Compound; Symmetry; Case; Functional; Remark; Conduction band minimum below the vacuum level [eV]; measured
antifluorite Li2Se; -; (110) face, 8.5-Å-thick slab; MS2; -; 1.74; -
ordered In0.4Ga0.6As; R3m; (11-20) face, 4.1-Å-thick slab; r2SCAN+D3(BJ); -; 3.60; -
4H-PbI2; P63mc; sheet, 2 layers; PBE+D3(BJ); -; 3.80; -
sphalerite-type CdSe; -; (110) face, 4.4-Å-thick slab; HSE06@PBE; -; 3.62; CdSe (P63mc): electron affinity 4.95 eV (approximate value)
monoclinic HfO2; -; (001) face, 5.3-Å-thick slab; DFT (PBEsol); doubtful: a label or description may not fit the structure that was computed; 2.84; HfO2 (phase not stated): electron affinity 2.7 eV
Mo1 Se2 Te2 W1; -; two-dimensional crystal; HSE06@PBE; -; 3.21; -
Pb4SnSe5; I4/mmm; (100) surface, 4.3 Å film; r2SCAN+rVV10; -; 3.26; -
ordered In0.5Ga0.5P; P3m1; (11-20) face, 8.1-Å-thick slab; DFT (PBE); -; 3.78; -
K2ClBr; R-3m; (11-20) surface, 6.8 Å film; PBE+D3(BJ); -; 1.64; -
Ge3 S1 Se1 Te1; Cm; (010) face, 8.0-Å-thick slab; PW91; -; 4.24; -
KCl (potassium chloride); -; (001) face, 15.6-Å-thick slab; DFT (PBEsol); -; 1.21; KCl (Fm-3m): electron affinity 0.413 eV
KScBr4 (potassium scandium bromide); Cmmm; (010) face, 15.9-Å-thick slab; hybrid DFT (HSE06); -; 3.88; -
ordered Ga0.8Al0.2As; R3m; (11-20) face, 4.1-Å-thick slab; DFT (PBE); -; 3.66; -
BP; -; (110) film, about 8 Å thick, with As for the outermost P; DFT (r2SCAN); -; 4.75; -
chalcopyrite AgGaS2; I-42d; (110) face, 7.9-Å-thick slab; PBE+rVV10L; -; 4.16; -
AuAlS3; Cc; (010) surface, 11.3 Å film; DFT (PBE); -; 5.43; -
wurtzite CdO; -; (11-20) face, 5.5-Å-thick slab; DFT (r2SCAN); -; 4.75; -
ordered Mg0.25Zn0.75O; R3m; (11-20) face, 8.1-Å-thick slab; DFT (r2SCAN); -; 3.81; -
trigonal Te; P3121; (0001) face, 5.9-Å-thick slab; DFT (PBEsol); -; 5.25; Te (P3121): electron affinity 4.6 eV
Ge2 N2 O1; Cmc21; (010) face, 5.8-Å-thick slab; HSE06@PBE; -; 4.56; -
C1 Ge3 Si2; Cm; (010) face, 7.2-Å-thick slab; DFT (PBEsol); -; 4.65; -
rock-salt BaS; Fm-3m; (001) surface, 9.6 Å film; HSE06@PBE; -; 1.79; BaS (cubic, Fm-3m): electron affinity 0.84 eV (800 K)
zinc-blende ZnS; -; (110) face, 3.8-Å-thick slab; HSE06@PBE; -; 3.06; electron affinity 3.8 eV ((110) face, photoemission ionisation energy minus band gap)
Bi2 Sb4 Se9; -; two-dimensional crystal; DFT (r2SCAN); -; 4.94; -